Compound	Space group	Functional	Incompressibility [GPa]	experimental value
HgCdSi2As4	I-4	r2SCAN meta-GGA	68	-
CdIn	I41/a	r2SCAN meta-GGA	43	-
Ti6Ru6AsP5	P-62m	r2SCAN meta-GGA	230	-
V2WO8	Pmmn	r2SCAN+rVV10	116	-
Rb2Si2O5	P21/c	r2SCAN meta-GGA	42	-
W3O6(P2O7)	Amm2	r2SCAN+rVV10	83	-
In2SnSe3	P3m1	r2SCAN+rVV10	25	-
Sc6MoO12	R-3	r2SCAN meta-GGA	179	-
D023 MgAg3	I4/mmm	r2SCAN meta-GGA	89	-
InGaTe3Se2	Cm	r2SCAN meta-GGA	13	-
Fe6Ge16Si3	R-3m	r2SCAN meta-GGA	88	-
Cu2AgSi3P3S3	P31m	r2SCAN meta-GGA	91	-
CuSeS	P213	r2SCAN meta-GGA	79	-
TlBa2F7	P21/c	r2SCAN+rVV10	65	-
zinc-blende mercuric sulfide	-	r2SCAN+rVV10	62	HgS (cinnabar, P3121): bulk modulus = 19.4 GPa (powder, compressibility data)
Pd6PH2	Pmma	r2SCAN meta-GGA	176	-